Relaxed structures from a DFT study of Ba on Al's site in Y3Al5O12 (Ia-3d)

They can include metastable forms and reference structures, such as a clean host or a free molecule. Learned potentials proposed many of the starting structures, and made any amorphous part.

A periodic cell (Al19BaO48Y12, charge +3), relaxed in r2SCAN with forces of up to 0.19 eV/Å left:
80
Lattice="6.0052 6.0052 -6.0052 6.0052 6.0052 6.0052 6.0052 -6.0052 -6.0052" pbc="T T T"
O 11.632 0.638 -10.227
Al 10.515 0.007 -9.026
Al 9.036 3.039 -8.967
O 13.174 2.469 -8.585
O 9.424 1.244 -8.412
Al 11.912 2.968 -7.514
O 8.431 3.363 -7.215
O 7.862 -0.351 -6.61
O 11.417 1.772 -6.357
O 12.68 4.289 -6.378
O 6.61 -4.184 -6.348
Y 9.015 1.489 -6.051
Al 9.019 4.536 -6.059
Al 9.041 -1.482 -5.998
Al 6.079 0.049 -6.024
Y 15.114 4.531 -5.99
O 6.656 1.802 -5.573
O 13.82 6.496 -5.494
O 10.281 -0.378 -5.415
O 7.794 5.628 -5.414
O 12.099 4.783 -5.059
O 8.376 -2.539 -4.775
O 14.414 2.64 -4.816
O 9.601 3.433 -4.767
Y 6.037 -2.91 -4.509
Al 5.975 3.01 -4.521
Y 12.179 2.632 -4.44
O 6.332 -0.61 -4.244
O 12.45 0.457 -4.237
O 8.662 1.088 -3.716
O 9.141 7.29 -3.681
O 15.377 4.822 -3.622
O 4.748 2.445 -3.381
O 7.211 3.578 -3.406
O 13.292 8.459 -3.414
Al 8.898 2.758 -3.236
Al 7.504 -0.061 -3.068
Ba 10.513 5.45 -3.065
Y 7.397 6.099 -3.066
Al 8.982 -3.001 -3.002
Y 10.524 -0.117 -3.022
Y 4.505 0.116 -3.017
Al 14.993 3.046 -2.995
Y 13.63 6.13 -3.001
O 10.812 2.338 -2.679
O 13.171 3.683 -2.656
O 4.776 -2.341 -2.613
O 2.582 1.282 -2.406
O 8.609 -1.218 -2.343
O 6.423 0.716 -1.894
O 5.625 5.409 -1.805
O 11.927 6.757 -1.756
O 8.953 3.876 -1.748
Al 12.009 2.996 -1.495
Y 5.908 3.113 -1.542
Y 12.045 8.982 -1.494
O 8.335 2.579 -1.282
O 3.606 3.389 -1.218
O 9.639 8.67 -1.236
O 7.832 6.378 -0.676
O 4.248 -0.298 -0.618
O 10.268 0.398 -0.614
O 11.388 4.299 -0.465
Al 6.071 0.249 -0.21
Al 9.026 7.543 -0.058
Al 0.02 0.009 -0.012
Y 2.947 1.548 0.044
Al 9.133 1.53 0.048
Al 6.017 5.956 -0.034
O 6.645 4.204 0.338
Y 8.953 4.627 0.327
O 5.402 1.799 0.406
O 11.393 10.243 0.372
O 10.228 6.426 0.595
O 9.664 2.695 1.219
Al 6.026 3.029 1.51
O 8.677 4.827 2.512
O 4.794 3.602 2.628
Al 7.517 6.001 3.09
O 6.368 5.397 4.243

A periodic cell (Al19BaO48Y12, atomic moments summing to 0.9 μB), relaxed in r2SCAN with forces of up to 0.35 eV/Å left:
80
Lattice="6.0052 6.0052 -6.0052 6.0052 6.0052 6.0052 6.0052 -6.0052 -6.0052" pbc="T T T"
O 11.603 0.58 -10.243
Al 10.512 -0.004 -9.002
O 13.121 2.449 -8.634
O 9.422 1.237 -8.417
Al 11.931 3.009 -7.507
O 8.431 3.36 -7.208
O 7.9 -0.374 -6.551
O 12.671 4.197 -6.474
O 6.586 -4.217 -6.364
O 11.357 1.807 -6.349
Al 9.094 -1.497 -5.99
Al 12.004 0.008 -5.986
Y 9.013 1.506 -5.966
Al 9.001 4.499 -5.985
Y 15.014 4.49 -6.031
Al 6.108 0.012 -5.933
O 6.672 1.8 -5.522
O 7.74 5.583 -5.433
O 13.9 6.366 -5.44
O 10.27 -0.362 -5.346
O 8.341 -2.524 -4.802
O 14.438 2.636 -4.794
O 9.593 3.433 -4.712
Y 6 -2.98 -4.511
Al 5.93 2.989 -4.488
Y 12.084 2.96 -4.505
O 12.1 5.166 -4.369
O 6.367 -0.611 -4.187
O 12.387 0.604 -4.2
O 8.878 7.413 -3.855
O 8.65 1.2 -3.603
O 15.433 4.754 -3.585
O 4.752 2.346 -3.353
O 7.119 3.558 -3.361
O 13.275 8.432 -3.409
Al 8.901 -2.933 -3.015
Y 4.495 -0.01 -2.998
Al 7.508 0.005 -2.992
Y 10.518 0.006 -2.994
Al 3.017 2.983 -2.988
Al 8.919 2.953 -2.971
Y 7.381 5.981 -2.989
Y 13.65 5.985 -2.995
Ba 10.499 6.099 -3.01
O 4.746 -2.36 -2.641
O 10.786 2.448 -2.625
O 13.285 3.563 -2.58
O 8.65 -1.193 -2.385
O 2.63 1.196 -2.396
O 8.944 4.625 -2.177
O 6.362 0.603 -1.793
O 5.593 5.414 -1.753
O 12.121 6.833 -1.594
Y 6.01 2.96 -1.482
Al 12.021 3.013 -1.497
Y 12.093 9.06 -1.482
O 9.588 8.562 -1.291
O 8.348 2.52 -1.192
O 3.662 3.347 -1.185
O 10.267 0.35 -0.641
O 7.742 6.413 -0.565
O 4.231 -0.374 -0.537
O 11.436 4.288 -0.429
Y 2.921 1.504 -0.064
Al 6.104 -0.031 -0.043
Al 9.085 1.486 -0.004
Y 8.942 4.487 0.031
Al 9 7.499 -0.009
Al 12.002 11.993 -0.006
O 6.586 4.205 0.366
O 11.356 10.192 0.357
O 5.42 1.705 0.451
O 10.242 6.373 0.546
O 9.664 2.646 1.195
Al 6.016 2.987 1.508
O 8.634 4.796 2.396
O 4.773 3.536 2.639
Al 9.016 3.009 2.992
Al 7.509 5.998 3.003
O 6.383 5.394 4.208

A periodic cell (Al39BaO96Y24, charge -1), relaxed in r2SCAN:
160
Lattice="0 0 -12.0104 0 12.0104 0 12.0104 0 0" pbc="T T T"
Y 2.999 7.541 -11.996
O 0.579 7.791 -11.673
O 11.361 10.206 -11.672
O 5.416 1.735 -11.582
O 6.587 4.221 -11.647
O 7.896 0.422 -11.511
O 4.219 5.67 -11.414
O 10.21 6.384 -11.428
O 1.752 11.599 -11.447
O 9.658 2.665 -10.813
O 2.3 3.566 -10.823
O 8.405 8.64 -10.803
O 3.593 9.436 -10.742
Y 0.009 3.026 -10.493
Al 6.003 3.007 -10.5
Y 6.068 8.997 -10.548
Al 11.921 8.967 -10.546
O 6.125 11.168 -10.434
O 11.609 0.59 -10.247
O 0.333 5.44 -10.227
O 6.365 6.596 -10.226
O 2.879 1.429 -9.852
O 8.619 4.805 -9.633
O 2.62 7.197 -9.64
O 9.411 10.772 -9.598
O 7.256 2.438 -9.419
O 4.763 3.573 -9.375
O 10.743 8.357 -9.386
O 1.113 9.511 -9.429
Ba 4.503 0.006 -9.011
Al 10.509 0.001 -9.008
Al 9.002 3.021 -9.025
Al 2.889 3.072 -9.047
Al 1.474 6.007 -9.007
Y 4.496 6.007 -9.007
Al 7.492 6.006 -9.008
Y 10.484 6.006 -9.007
Al 2.892 8.941 -8.968
Al 9.003 8.99 -8.991
Y 1.401 12.008 -9.008
Y 7.609 12.009 -9.006
O 1.113 2.506 -8.585
O 10.742 3.655 -8.629
O 4.763 8.437 -8.64
O 7.256 9.572 -8.597
O 9.41 1.24 -8.418
O 2.62 4.817 -8.375
O 8.619 7.206 -8.382
O 2.889 10.585 -8.166
O 6.364 5.415 -7.79
O 0.333 6.574 -7.787
O 11.608 11.421 -7.769
O 6.124 0.843 -7.58
Y 6.067 3.015 -7.467
Al 11.92 3.047 -7.469
Y 0.008 8.986 -7.521
Al 6.003 9.005 -7.515
O 3.592 2.575 -7.274
O 8.405 3.371 -7.212
O 2.301 8.449 -7.192
O 9.658 9.346 -7.203
O 1.753 0.411 -6.571
O 10.21 5.628 -6.586
O 4.219 6.342 -6.6
O 7.896 11.589 -6.505
O 6.587 7.791 -6.368
O 5.417 10.277 -6.433
O 11.361 1.806 -6.343
O 0.578 4.222 -6.341
Al 0.006 0.018 -5.988
Al 3.005 1.494 -6.002
Y 9.001 1.487 -5.982
Y 2.999 4.471 -6.02
Al 8.997 4.497 -5.989
Al 5.991 6.003 -5.996
Al 12.003 5.994 -5.989
Al 2.998 7.447 -5.968
Y 9.003 7.489 -6.003
Y 2.942 10.471 -5.995
Al 9.099 10.473 -5.962
Al 6.118 0.04 -5.937
O 5.391 4.206 -5.617
O 11.419 7.771 -5.626
O 0.604 10.216 -5.637
O 4.246 0.369 -5.434
O 6.709 1.817 -5.444
O 7.773 5.625 -5.4
O 1.791 6.316 -5.359
O 10.276 11.633 -5.353
O 2.422 2.64 -4.788
O 9.6 3.382 -4.767
O 3.618 8.621 -4.802
O 8.43 9.346 -4.787
Y 0.005 3.005 -4.486
Al 0.012 8.993 -4.511
Y 6.01 9.023 -4.537
Al 6.011 3.041 -4.443
O 0.39 0.626 -4.203
O 11.639 5.386 -4.201
O 5.628 6.603 -4.221
O 6.389 11.379 -4.192
O 8.676 1.221 -3.568
O 3.381 4.788 -3.6
O 9.381 7.205 -3.622
O 2.645 10.793 -3.594
O 1.235 8.403 -3.383
O 10.81 9.591 -3.38
O 4.79 2.408 -3.338
O 7.218 3.649 -3.312
Al 1.517 0.001 -3.003
Y 4.513 0.001 -3.002
Al 7.535 0.001 -3.002
Y 10.535 0.001 -3.002
Al 3.018 3.012 -3
Al 9.016 3.02 -2.989
Y 1.505 6.006 -3.003
Al 4.505 6.006 -3.002
Y 7.505 6.006 -3.003
Al 10.51 6.007 -3.001
Al 3.018 9 -3.006
Al 9.016 8.993 -3.015
O 7.217 8.363 -2.693
O 4.79 9.605 -2.666
O 10.81 2.422 -2.624
O 1.236 3.609 -2.622
O 2.644 1.219 -2.412
O 9.381 4.807 -2.382
O 3.381 7.224 -2.406
O 8.676 10.791 -2.435
O 6.389 0.633 -1.812
O 5.628 5.408 -1.784
O 11.639 6.627 -1.802
O 0.39 11.386 -1.803
Al 6.011 8.972 -1.562
Al 0.012 3.02 -1.494
Y 6.01 2.989 -1.467
Y 0.006 9.007 -1.519
O 8.431 2.667 -1.218
O 3.618 3.392 -1.203
O 9.6 8.63 -1.238
O 2.423 9.372 -1.218
O 10.277 0.379 -0.652
O 1.792 5.697 -0.646
O 7.774 6.386 -0.606
O 6.708 10.196 -0.56
O 4.246 11.644 -0.57
O 0.604 1.796 -0.368
O 11.419 4.242 -0.378
O 5.391 7.805 -0.388
Al 6.119 11.972 -0.068
Y 2.94 1.542 -0.012
Al 9.099 1.539 -0.042
Y 9.004 4.522 0
Al 2.998 4.566 -0.037
Al 5.992 6.009 -0.008
Al 12.004 6.019 -0.015
Al 8.997 7.514 -0.016
Al 3.006 10.518 -0.004
Y 9 10.525 -0.022
Al 0.006 11.994 -0.018

A periodic cell (Al39BaO96Y24, charge +1), relaxed in r2SCAN with forces of up to 0.11 eV/Å left:
160
Lattice="0 0 -12.0104 0 12.0104 0 12.0104 0 0" pbc="T T T"
Al 3.039 4.513 -11.966
Y 9.028 4.52 -12.001
Al 0.019 6.007 -11.994
Al 6.015 6.028 -11.991
Y 3.007 7.508 -11.985
Al 9.023 7.507 -11.999
O 1.701 11.515 -11.783
O 11.364 10.222 -11.667
O 5.346 1.786 -11.571
O 6.607 4.24 -11.636
O 0.604 7.803 -11.632
O 7.832 0.402 -11.454
O 10.243 6.374 -11.397
O 4.231 5.643 -11.34
O 9.663 2.634 -10.803
O 2.491 3.296 -10.758
O 8.405 8.636 -10.793
O 3.609 9.438 -10.775
O 2.365 0.184 -10.67
Y 0.012 2.967 -10.512
Al 6.011 3.057 -10.499
Al 11.966 9.016 -10.517
Y 6.038 9.063 -10.506
O 5.892 11.294 -10.32
O 11.661 0.545 -10.221
O 0.41 5.399 -10.206
O 6.389 6.617 -10.2
O 8.661 4.786 -9.612
O 2.632 7.297 -9.629
O 9.386 10.764 -9.622
O 7.237 2.451 -9.409
O 10.784 8.373 -9.378
O 1.144 9.645 -9.383
O 4.746 3.52 -9.33
Ba 4.293 0.635 -9.231
Al 9.026 2.992 -9.023
Al 7.527 6.001 -9.001
Y 10.513 5.99 -9.001
Al 1.485 6.124 -9.01
Y 4.54 6.147 -8.955
Al 9.014 8.985 -8.995
Al 2.961 9.065 -8.971
Y 7.529 11.958 -8.966
Al 10.469 11.999 -9.027
Al 2.915 3.326 -8.925
O 10.836 3.583 -8.653
Y 1.328 11.924 -8.705
O 1.293 2.41 -8.638
O 4.781 8.453 -8.62
O 7.256 9.585 -8.605
O 9.378 1.222 -8.422
O 2.633 4.958 -8.351
O 8.66 7.2 -8.387
O 3.129 10.742 -8.218
O 6.386 5.409 -7.787
O 0.343 6.629 -7.78
O 11.512 11.393 -7.721
O 5.974 0.778 -7.63
Al 0.022 3.003 -7.498
Al 6.016 9.035 -7.49
Y 11.99 8.959 -7.487
Y 6.141 3.035 -7.442
O 3.546 2.619 -7.272
O 8.446 3.372 -7.221
O 2.346 8.558 -7.2
O 9.642 9.346 -7.198
O 10.245 5.619 -6.599
O 4.243 6.386 -6.585
O 1.75 0.402 -6.523
O 7.874 11.606 -6.532
O 11.417 1.789 -6.374
O 0.634 4.218 -6.382
O 6.615 7.797 -6.37
O 5.434 10.259 -6.361
Al 6.097 0.031 -5.964
Al 3.003 1.518 -5.975
Y 9.02 1.486 -5.988
Y 3.034 4.531 -5.957
Al 9.033 4.497 -5.989
Al 0.01 5.997 -5.989
Al 6.024 6.017 -5.985
Al 3.005 7.495 -5.981
Y 9.016 7.49 -5.995
Y 3.029 10.488 -6.007
Al 9.067 10.474 -5.964
Al 11.981 12.006 -5.922
O 5.401 4.219 -5.618
O 11.418 7.772 -5.611
O 0.601 10.224 -5.63
O 6.71 1.834 -5.51
O 4.248 0.405 -5.418
O 7.802 5.619 -5.4
O 1.802 6.352 -5.376
O 10.242 11.636 -5.332
O 2.418 2.669 -4.79
O 9.626 3.37 -4.773
O 3.628 8.632 -4.788
O 8.425 9.347 -4.772
Y -0.001 3.018 -4.496
Al 6.029 3.042 -4.456
Al 0.015 8.998 -4.498
Y 6.034 9.01 -4.507
O 0.366 0.63 -4.196
O 11.659 5.383 -4.206
O 5.661 6.608 -4.204
O 6.399 11.409 -4.195
O 8.663 1.228 -3.567
O 3.396 4.811 -3.618
O 9.398 7.205 -3.603
O 2.654 10.795 -3.595
O 1.233 8.395 -3.373
O 10.809 9.598 -3.368
O 4.799 2.426 -3.347
O 7.235 3.648 -3.325
Al 7.529 0.011 -2.984
Al 9.024 3.017 -2.988
Al 3.025 3.053 -3.046
Y 1.518 6.012 -2.989
Al 4.529 6.016 -2.989
Y 7.53 6.01 -2.98
Al 10.531 6.002 -2.993
Al 3.025 8.99 -3.013
Al 9.024 8.992 -2.997
Al 1.497 11.988 -3.025
Y 4.54 12.006 -3.049
Y 10.505 12.007 -3.004
O 10.806 2.416 -2.624
O 1.236 3.612 -2.622
O 7.237 8.372 -2.64
O 4.806 9.604 -2.64
O 2.63 1.233 -2.482
O 9.405 4.795 -2.373
O 3.384 7.211 -2.392
O 8.654 10.789 -2.403
O 6.39 0.647 -1.788
O 5.643 5.416 -1.762
O 11.668 6.6 -1.777
O 0.359 11.393 -1.806
Y 6.038 3.018 -1.483
Al 12.009 3.027 -1.504
Y 0.001 8.991 -1.509
Al 6.02 8.975 -1.52
O 8.407 2.669 -1.203
O 3.616 3.433 -1.235
O 9.622 8.624 -1.216
O 2.441 9.343 -1.236
O 4.25 11.68 -0.656
O 10.206 0.388 -0.637
O 1.812 5.627 -0.56
O 7.803 6.378 -0.585
O 6.654 10.212 -0.46
O 0.591 1.776 -0.388
O 5.393 7.803 -0.351
Y 2.942 1.554 -0.313
O 11.435 4.217 -0.341
Al 3.141 10.457 -0.092
Al 11.883 0.006 -0.042
Al 9.021 1.531 -0.012
Y 8.98 10.502 -0.012
Al 6.088 11.992 -0.033

A periodic cell (Al39BaO96Y24, charge +3), relaxed in r2SCAN:
160
Lattice="0 0 -12.0104 0 12.0104 0 12.0104 0 0" pbc="T T T"
Y 2.952 1.528 -11.988
Y 9.105 10.528 -11.983
O 6.621 4.173 -11.673
O 0.605 7.771 -11.659
O 5.408 1.745 -11.576
O 11.394 10.214 -11.643
O 7.799 0.416 -11.461
O 4.233 5.611 -11.441
O 10.227 6.377 -11.421
O 1.781 11.606 -11.414
O 6.07 10.707 -11.093
O 9.641 2.638 -10.804
O 2.365 3.424 -10.801
O 8.407 8.616 -10.803
O 3.568 9.397 -10.775
Al 6.033 3.001 -10.498
Y 11.995 3.036 -10.515
Al 11.968 8.963 -10.54
Y 6.174 8.58 -10.445
O 11.627 0.592 -10.225
O 0.328 5.377 -10.236
O 6.389 6.422 -10.231
O 3.166 1.236 -9.691
O 2.621 7.055 -9.707
O 8.668 4.782 -9.62
O 9.376 10.793 -9.61
O 7.272 2.411 -9.401
O 4.792 3.57 -9.386
O 10.753 8.402 -9.387
O 1.198 9.517 -9.425
Al 2.878 8.723 -9.239
Y 1.384 0.087 -9.05
Ba 4.515 11.399 -9.065
Y 7.635 0.112 -8.985
Al 2.97 2.963 -9.022
Al 9.036 3.03 -9.011
Y 4.501 5.849 -9.014
Al 1.465 5.907 -9.013
Al 7.522 5.926 -8.967
Y 10.498 6.021 -9.017
Al 8.987 9.011 -8.997
Al 10.514 11.994 -9.002
O 4.79 8.327 -8.685
O 7.151 9.656 -8.66
O 1.163 2.4 -8.629
O 10.789 3.628 -8.629
O 9.415 1.218 -8.401
O 2.619 4.741 -8.384
O 8.574 7.233 -8.42
O 6.369 5.372 -7.775
O 0.393 6.635 -7.812
O 11.631 11.39 -7.788
O 5.904 0.712 -7.743
O 2.934 9.827 -7.735
Y 6.029 2.963 -7.486
Al 11.987 3.021 -7.493
Al 5.992 8.971 -7.498
Y 11.916 9.04 -7.522
O 2.314 8.53 -7.274
O 3.622 2.615 -7.248
O 8.418 3.364 -7.222
O 9.593 9.372 -7.227
O 1.841 0.342 -6.681
O 10.218 5.658 -6.631
O 4.234 6.369 -6.625
O 7.862 11.636 -6.58
O 5.38 10.269 -6.453
O 11.428 1.778 -6.366
O 0.599 4.238 -6.376
O 6.606 7.798 -6.358
Al 0.008 0.005 -6
Al 6.087 0.028 -6.003
Al 3.007 1.517 -6.034
Y 9.035 1.513 -5.975
Y 2.997 4.482 -6.017
Al 9.02 4.505 -6.013
Al 6.014 5.986 -5.998
Al 12.008 6.019 -6.021
Y 9 7.499 -5.989
Al 9.045 10.502 -5.978
Al 3.085 7.465 -5.919
O 11.396 7.812 -5.657
Y 2.927 10.606 -5.668
O 6.653 1.791 -5.56
O 5.391 4.214 -5.633
O 0.634 10.216 -5.632
O 4.218 0.388 -5.387
O 7.797 5.633 -5.404
O 1.796 6.405 -5.422
O 10.266 11.626 -5.383
O 2.396 2.63 -4.809
O 9.633 3.39 -4.789
O 3.625 8.664 -4.782
O 8.405 9.381 -4.773
Y 0.009 3.015 -4.502
Al 6.011 3.022 -4.495
Y 6.046 9.044 -4.511
Al 12.005 9.001 -4.504
O 0.417 0.586 -4.227
O 11.648 5.424 -4.235
O 5.636 6.626 -4.224
O 6.371 11.387 -4.232
O 8.674 1.215 -3.627
O 3.362 4.793 -3.627
O 9.367 7.231 -3.604
O 2.641 10.807 -3.484
O 4.785 2.411 -3.374
O 7.227 3.626 -3.364
O 1.231 8.413 -3.384
O 10.796 9.613 -3.37
Al 7.537 0.004 -3.064
Y 10.526 -0.001 -3.012
Y 4.507 0.072 -3.009
Al 3.002 3.013 -3.008
Al 9.029 3.013 -3.008
Y 1.491 5.991 -3.014
Al 4.506 5.988 -3.028
Y 7.521 5.991 -3.023
Al 10.512 6.014 -3.017
Al 3.004 8.985 -2.96
Al 9.014 9.016 -2.991
Al 1.495 0.036 -2.949
O 10.814 2.383 -2.641
O 1.224 3.613 -2.637
O 7.214 8.43 -2.601
O 4.78 9.614 -2.625
O 2.638 1.239 -2.39
O 9.389 4.799 -2.404
O 3.389 7.212 -2.405
O 8.619 10.803 -2.368
O 6.4 0.664 -1.874
O 5.639 5.387 -1.813
O 11.642 6.622 -1.804
O 0.368 11.398 -1.774
Al 0.01 2.999 -1.507
Y 6.006 3.054 -1.532
Al 5.93 8.915 -1.53
Y 12.008 8.993 -1.515
O 8.419 2.642 -1.238
O 3.628 3.365 -1.214
O 9.619 8.657 -1.21
O 2.405 9.342 -1.211
O 10.246 0.373 -0.603
O 1.786 5.632 -0.633
O 7.779 6.376 -0.607
O 4.243 11.662 -0.606
O 0.609 1.784 -0.362
O 11.406 4.221 -0.393
O 5.387 7.757 -0.356
O 6.678 10.239 -0.392
Al 6.068 0.2 -0.19
Y 2.985 7.452 -0.069
Al 2.996 10.51 -0.052
Al 9.046 1.53 -0.029
Al 2.998 4.498 -0.022
Y 9.028 4.504 -0.019
Al 6.003 5.91 -0.039
Al 12 5.997 -0.024
Al 9.022 7.494 -0.03
Al 0.008 12.007 -0.018

A periodic cell (Al39BaO96Y24, atomic moments summing to 0.9 μB), relaxed in r2SCAN with forces of up to 0.10 eV/Å left:
160
Lattice="0 0 -12.0104 0 12.0104 0 12.0104 0 0" pbc="T T T"
Y 2.972 1.532 -11.99
Al 2.995 10.52 -12.009
O 0.579 7.783 -11.678
O 11.367 10.21 -11.668
O 5.429 1.752 -11.611
O 6.594 4.226 -11.65
O 7.885 0.422 -11.507
O 4.22 5.657 -11.419
O 10.211 6.386 -11.43
O 1.757 11.618 -11.421
O 9.653 2.67 -10.817
O 2.335 3.497 -10.812
O 8.398 8.643 -10.807
O 3.581 9.437 -10.73
Al 11.917 8.958 -10.552
Al 6.011 3.007 -10.51
Y 12.005 3.044 -10.512
Y 6.081 8.953 -10.548
O 6.085 11.215 -10.443
O 11.602 0.601 -10.247
O 0.336 5.418 -10.236
O 6.361 6.604 -10.226
O 3.05 1.354 -9.769
O 2.623 7.159 -9.651
O 8.625 4.811 -9.632
O 9.395 10.784 -9.605
O 7.264 2.439 -9.423
O 4.782 3.598 -9.381
O 10.733 8.368 -9.388
O 1.12 9.471 -9.433
Y 1.383 0.085 -9.022
Y 7.622 0.061 -9.034
Al 2.938 3.034 -9.032
Al 9.013 3.035 -9.026
Al 1.473 5.976 -9.01
Y 4.496 5.973 -9.016
Al 7.494 6.008 -9.008
Y 10.486 6.017 -9.011
Al 2.866 8.872 -9.007
Al 8.991 9.001 -8.993
Al 10.508 12.006 -9.009
Ba 4.504 11.709 -8.919
O 1.132 2.458 -8.614
O 10.762 3.654 -8.636
O 4.745 8.468 -8.646
O 7.232 9.589 -8.614
O 9.421 1.247 -8.419
O 2.62 4.789 -8.382
O 8.612 7.218 -8.387
O 2.789 10.536 -8.131
O 6.364 5.416 -7.794
O 0.344 6.581 -7.797
O 11.616 11.419 -7.777
O 6.056 0.823 -7.644
Y 6.055 3.025 -7.489
Al 11.945 3.036 -7.485
Al 6.002 8.996 -7.513
Y 11.999 9.004 -7.526
O 3.604 2.59 -7.256
O 8.404 3.377 -7.22
O 2.299 8.474 -7.204
O 9.64 9.362 -7.211
O 1.757 0.415 -6.574
O 10.212 5.637 -6.6
O 4.217 6.357 -6.614
O 7.875 11.614 -6.533
O 11.372 1.804 -6.354
O 0.591 4.221 -6.359
O 6.585 7.797 -6.367
O 5.392 10.278 -6.448
Al 0.001 0.022 -5.99
Al 6.105 0.034 -5.95
Al 3.005 1.503 -5.999
Y 9.012 1.501 -5.988
Y 3.001 4.48 -6.015
Al 8.999 4.506 -5.999
Al 5.993 6.007 -6
Al 12.005 5.998 -6.001
Al 3.003 7.459 -5.971
Y 9.005 7.497 -6.005
Al 9.075 10.489 -5.974
Y 2.91 10.488 -5.895
O 5.392 4.215 -5.629
O 11.414 7.78 -5.637
O 0.601 10.222 -5.631
O 6.678 1.81 -5.505
O 4.233 0.358 -5.435
O 7.776 5.634 -5.405
O 1.791 6.333 -5.371
O 10.264 11.64 -5.367
O 2.418 2.642 -4.786
O 9.604 3.388 -4.779
O 3.611 8.627 -4.793
O 8.416 9.361 -4.79
Y 0.005 3.011 -4.494
Al 6.005 3.036 -4.467
Al 0.001 8.994 -4.509
Y 6.012 9.024 -4.527
O 0.387 0.624 -4.204
O 11.64 5.393 -4.213
O 5.625 6.613 -4.223
O 6.382 11.384 -4.207
O 8.665 1.225 -3.593
O 3.379 4.792 -3.603
O 9.376 7.215 -3.624
O 2.636 10.799 -3.579
O 4.789 2.406 -3.355
O 1.231 8.409 -3.382
O 10.801 9.6 -3.381
O 7.216 3.642 -3.34
Al 1.509 0.014 -2.99
Y 4.51 0.014 -2.999
Al 7.531 0.004 -3.018
Y 10.528 0.006 -3.006
Al 3.013 3.013 -2.997
Al 9.014 3.023 -3.001
Y 1.502 6.003 -3.006
Al 4.502 6.01 -3.005
Y 7.502 6.01 -3.011
Al 10.507 6.01 -3.012
Al 3.012 8.998 -2.989
Al 9.011 9.001 -3.015
O 7.214 8.381 -2.678
O 4.786 9.614 -2.658
O 10.805 2.418 -2.633
O 1.231 3.611 -2.628
O 2.646 1.221 -2.4
O 9.375 4.81 -2.395
O 3.376 7.225 -2.398
O 8.661 10.797 -2.427
O 6.386 0.633 -1.826
O 5.63 5.408 -1.791
O 11.638 6.623 -1.809
O 0.386 11.391 -1.794
Al 0.01 3.013 -1.502
Y 6.008 3.009 -1.487
Y -0.001 9.007 -1.521
Al 6.003 8.984 -1.549
O 8.422 2.666 -1.229
O 3.619 3.382 -1.205
O 9.602 8.637 -1.236
O 2.417 9.373 -1.208
O 10.27 0.383 -0.65
O 1.79 5.673 -0.635
O 7.772 6.391 -0.609
O 4.243 11.641 -0.568
O 6.687 10.207 -0.508
O 0.609 1.798 -0.366
O 11.412 4.239 -0.391
O 5.386 7.805 -0.385
Al 6.101 0.005 -0.09
Al 9.09 1.545 -0.048
Al 2.998 4.542 -0.028
Y 9.001 4.526 -0.012
Al 5.992 6.003 -0.016
Al 12 6.014 -0.024
Y 2.992 7.52 -0.002
Al 8.999 7.516 -0.019
Y 9.013 10.528 -0.026
Al 0.004 12.002 -0.02

A periodic cell (Al19BaO48Y12, charge +3), relaxed in HSE06 with forces of up to 0.11 eV/Å left:
80
Lattice="6.0052 6.0052 -6.0052 6.0052 6.0052 6.0052 6.0052 -6.0052 -6.0052" pbc="T T T"
O 11.63 0.637 -10.225
Al 10.516 0.004 -9.026
Al 9.038 3.041 -8.963
O 13.167 2.462 -8.598
O 9.426 1.24 -8.407
Al 11.914 2.967 -7.514
O 8.433 3.358 -7.211
O 7.87 -0.341 -6.611
O 12.667 4.286 -6.361
O 6.609 -4.179 -6.346
O 11.417 1.777 -6.35
Y 9.022 1.487 -6.053
Al 9.013 4.54 -6.06
Al 9.043 -1.481 -5.998
Al 6.079 0.05 -6.026
Y 15.115 4.533 -5.989
O 6.654 1.807 -5.583
O 13.819 6.489 -5.486
O 10.281 -0.375 -5.412
O 7.793 5.639 -5.415
O 12.091 4.761 -5.096
O 8.375 -2.546 -4.78
O 14.417 2.645 -4.82
O 9.584 3.431 -4.77
Y 6.03 -2.904 -4.514
Al 5.976 3.012 -4.52
Y 12.194 2.625 -4.439
O 6.328 -0.61 -4.24
O 12.447 0.455 -4.231
O 8.666 1.084 -3.719
O 9.148 7.282 -3.677
O 15.373 4.827 -3.622
O 4.751 2.445 -3.376
O 7.207 3.574 -3.397
O 13.29 8.457 -3.403
Al 8.895 2.756 -3.24
Al 7.504 -0.063 -3.068
Ba 10.518 5.42 -3.069
Y 7.392 6.12 -3.065
Al 8.984 -3.003 -3.004
Y 10.525 -0.122 -3.022
Y 4.499 0.12 -3.019
Al 14.995 3.048 -2.994
Y 13.639 6.134 -2.984
O 10.821 2.343 -2.692
O 13.168 3.686 -2.661
O 4.78 -2.342 -2.614
O 2.584 1.281 -2.407
O 8.615 -1.215 -2.349
O 6.416 0.711 -1.896
O 5.63 5.408 -1.808
O 11.922 6.752 -1.758
O 8.961 3.848 -1.733
Al 12.009 2.996 -1.497
Y 5.907 3.12 -1.543
Y 12.036 8.984 -1.494
O 8.353 2.599 -1.28
O 3.611 3.388 -1.215
O 9.636 8.676 -1.233
O 7.836 6.376 -0.677
O 4.235 -0.286 -0.618
O 10.261 0.395 -0.612
O 11.396 4.297 -0.461
Al 6.067 0.255 -0.209
Al 9.028 7.542 -0.058
Al 0.017 0.01 -0.013
Y 2.945 1.554 0.042
Al 6.017 5.953 -0.033
Al 9.13 1.528 0.055
O 6.649 4.202 0.337
Y 8.949 4.631 0.328
O 5.404 1.809 0.396
O 11.389 10.239 0.367
O 10.221 6.422 0.602
O 9.663 2.702 1.217
Al 6.032 3.028 1.51
O 8.68 4.83 2.513
O 4.802 3.603 2.629
Al 7.518 6 3.094
O 6.363 5.399 4.24
